monoclinic scandium gallium aluminum nitride ScGaAl$_{2}$N$_{4}$ [Pm], shear strain of +3.6% between the [001] and [010] directions
functional: DFT-PBE
computed VBM–CBM gap: 3.07 eV

orthorhombic scandium lead niobium oxide ScPb$_{2}$NbO$_{6}$ [Pmm2]
functional: DFT-PBE
mean atomic volume: 14.4 Å³ per atom

L12 Ni$_{3}$Fe, ε$_{biax}$ = +3% in the (001) plane, all other strains zero
functional: DFT-PBEsol
computed VBM–CBM gap: 0.00 eV

tetragonal lead titanium tin oxide Pb$_{2}$TiSnO$_{6}$ [P4/mmm]
functional: SCAN
average electron effective mass: 0.80 m0

tetragonal SnGeO$_{2}$ [P4/nmm]
functional: LAK
computed direct gap E$_{g}$,dir: 1.243 eV

orthorhombic strontium calcium fluoride Sr$_{2}$CaF$_{6}$ [Immm], at p = 15 GPa
functional: DFT-PBEsol
computed direct gap E$_{g}$,dir: 7.840 eV

trigonal Sn$_{5}$C$_{3}$Ge$_{2}$ [P3m1]
functional: PET-MAD-S 1.6 (machine-learned potential)
lowest zone-centre optic mode frequency (negative when imaginary): 25.43 cm-1

cubic WMn intermetallic [Pm$\bar{3}$m]
functional: PET-OMat-S (machine-learned potential)
remark: not the ground state; without LO-TO splitting
ω$_{max}$(Γ): 143 cm-1

monoclinic manganese iron aluminum antimonide MnFeAlSb [P2$_{1}$], -1.5% strain applied along the [001] axis
functional: SevenNet-0 (machine-learned potential)
mean atomic volume: 14.6 Å³ per atom

rhombohedral copper gallium disulfide [R$\bar{3}$m]
functional: SevenNet-l3i5 (machine-learned potential)
mean atomic volume: 16.0 Å³ per atom
experiment: CuGaS2 (I-42d): volume 18.72 Å³/atom (diffraction)

rhombohedral lanthanum bismuth iron oxide LaBiFe$_{2}$O$_{6}$ [R32], at p = 7.5 GPa
functional: DFT-PBEsol
remark: doubtful
net magnetization: 0.60 μB/atom

trigonal magnesium zinc oxide Mg$_{2}$ZnO$_{3}$ [P$\bar{3}$m1], -3.6% [0001] uniaxial strain, lateral dimensions fixed
functional: PBE0
computed VBM–CBM gap: 5.75 eV

rhombohedral calcium carbodiimide [R$\bar{3}$m]
functional: DFT-PBE
mean atomic volume: 14.9 Å³ per atom
experiment: volume 14.54 Å³/atom (diffraction)

monoclinic potassium iron cobalt selenide K$_{2}$FeCoSe$_{4}$ [C2]
functional: DFT-PBE
minimum first-shell coordination distance d$_{min}$ of Se: 2.323 angstrom
first-shell Se bond distance (max.): 2.333 angstrom

BaPbZr2O6 [Pmm2], +3% uniaxial strain along [001]
functional: DFT (r2SCAN)
remark: doubtful
directionally averaged hole effective mass (harmonic mean): 0.996 m0

orthorhombic Mg$_{6}$SeTe$_{5}$ [Cmmm], ε$_{biax}$ = +2.4% in the (001) plane, all other strains zero
functional: HSE06@PBE
computed VBM–CBM gap: 1.11 eV

tetragonal cadmium germanium diphosphide [P$\bar{4}$m2], at p = 2 GPa
functional: MACE-MPA-0 (machine-learned potential)
lowest zone-centre optic mode frequency (negative when imaginary): 56.72 cm-1

orthorhombic silver gold telluride AgAuTe [Cmcm], -3% strain applied along the [001] axis
functional: DFT-PBE
elastic strain energy: 1.711 meV atom⁻¹
σ (uniaxial, tension positive): -0.737 GPa

orthorhombic Ga$_{3}$Al$_{3}$N$_{4}$As$_{2}$ [Pmm2]
functional: PET-OMat-S (machine-learned potential)
incompressibility: 118 GPa

Re$_{2}$MoS$_{5}$Se, nanosheet
functional: DFT-PBEsol
remark: doubtful
electron affinity χ: 4.47 eV

orthorhombic Ir$_{3}$Co$_{5}$ intermetallic [Fmm2], -1.2% equibiaxial strain in (100)
functional: DFT-PBEsol
mean atomic volume: 11.8 Å³ per atom

Cs2Au2I3Cl3 [Fmm2], -3.6% uniaxial strain along [001], other dimensions held
functional: DFT-PBE
computed direct gap E$_{g}$,dir: 0.668 eV

In3Ga3P2As4 [Pm]
functional: MACE-MPA-0 (machine-learned potential)
E$_{form}$: -0.29 eV/atom

zirconium tungsten titanium selenide Zr$_{2}$WTiSe$_{8}$, nanosheet
functional: rSCAN
remark: doubtful: the average over energy may be far from the value at the Fermi level itself, and can even change the other way
density of states N(E) averaged over approximately E$_{F}$ ± 0.2 eV: 0.508 states/eV per atom